First-principles data

- carbon dioxide (P4_2/mnm, tetragonal): HSE06+D3 volume 15.1 Å³ per atom [observed: CO2 (Pa-3): volume = 14.82 Å³/atom (150 K, diffraction)]
- PdInF6 (P-1, triclinic), -1.2% strain applied along the [100] axis: DFT-r2SCAN volume 13.5 Å³ per atom
- MnP-type molybdenum monoarsenide: DFT-PBEsol volume 15.9 Å³ per atom
- ZrB12 (Fm-3m), +2% biaxial strain in the (001) plane: DFT-PBEsol volume 7.9 Å³ per atom [observed: unstrained ZrB12 (Fm-3m): volume = 7.81 Å³/atom (140 K, diffraction)]
- TiTaWCo (F-43m, cubic): rSCAN volume 14.9 Å³ per atom
- C8H6O4 (P-1, triclinic), at 1 GPa: r²SCAN+D3(BJ) volume 8.7 Å³ per atom [observed: C8H6O4 (P-1) at ambient pressure: volume = 9.85 Å³/atom (298 K, diffraction)]
- KTlBiH (P3m1, trigonal): PET-OMat-S (machine-learned potential) volume 32.2 Å³ per atom
- Pt2PdNi4 (C2/m, monoclinic), treated as non-magnetic: DFT-PBEsol volume 12.4 Å³ per atom
- ZrAuGa (P-6m2): PET-MAD-S 1.6 (machine-learned potential) volume 18.6 Å³ per atom
- wurtzite-derived beryllium silicon nitride: PET-OMAD-S (machine-learned potential) volume 8.3 Å³ per atom [observed: volume = 8.36 Å³/atom (diffraction)]
- CoIrNi2Si4 (Pmm2, orthorhombic): DFT-PBEsol volume 11.8 Å³ per atom
- stannite Cu2ZnSiTe4, (001) biaxial strain, ε = +2.4%: DFT-PBEsol volume 26.4 Å³ per atom